DFT results

SevenNet-0 (machine-learned potential) predicts that ordered AlAs₀.₅Sb₀.₅ (space group R3m, #160) (remark: without LO-TO splitting) has a maximum zone-center phonon frequency (no LO-TO splitting) of 314 cm⁻¹.

PBEsol gives YTaO₄ (space group P4̄m2, #115) (remark: without LO-TO splitting) a maximum zone-center phonon frequency (no LO-TO splitting) of 664 cm⁻¹. In the lab, YTaO4 (C2/c) shows a highest zone-centre phonon of 825 cm⁻¹ (powder, Raman at room temperature).